Formula & Space group & Case & Theory & Calculated bandgap energy [eV] & experiment \\
\hline
TaTiC2 & R-3m & - & GGA-PBE & 0.00 & - \\
GaAlAsSb & #160 & - & rSCAN & 0.84 & - \\
WSSe & - & sheet, -1% biaxial strain in its plane & GFN1-xTB (tight binding) & 2.24 & - \\
HfZrCu2Si4 & P4mm & - & GGA-PBE & 0.00 & - \\
Li3Fe3PdO8 & #166 & (0001) biaxial strain, ε = -0.8% & AM05+U & 1.26 & - \\
Ba2ScNbO6 & #123 & under uniaxial strain of +3% in the [110] direction & revTPSS & 0.52 & - \\
Na4SiGeO6 & #8 & under 9 GPa & PBEsol0 & 6.11 & - \\
LaZnPO & P4/nmm & -0.5% biaxial strain in the (100) plane & GGA-PBE & 0.59 & unstrained LaZnPO (P4/nmm): band gap 1.5 eV (approximate) \\
Ru3NiSi8 & #65 & - & GGA-PBE & 0.00 & - \\
γ-Si3N4 & Fd-3m & -0.5% biaxial strain in the (001) plane & HSE06@PBE & 4.66 & unstrained Si3N4 (cubic spinel, Fd-3m): band gap 4.8 eV (powder, soft X-ray absorption and emission spectroscopy) \\
HfSnO4 & #65 & under uniaxial strain of +2.4% in the [100] direction & optB88-vdW & 1.98 & - \\
YSc2In3N6 & #8 & (001) biaxial strain, ε = -1.2% & GGA-PBE & 1.49 & - \\
rock salt InN & - & - & SCAN & 0.36 & InN (wurtzite, P63mc): band gap 0.69 eV (0 K) \\
CdZnSeTe & R3m & - & DFT-LDA & 0.60 & - \\
α-Cr2O3 & - & +2% biaxial (10-10) strain at constant perpendicular cell length & GGA-PBEsol & 1.40 & unstrained Cr2O3 (R-3c): band gap 3.4 eV \\
AlPO4 & #82 & (001) biaxial strain, ε = +1% & r2SCAN+D4 & 6.45 & unstrained AlPO4 (phase not stated): optical gap 8.1 eV \\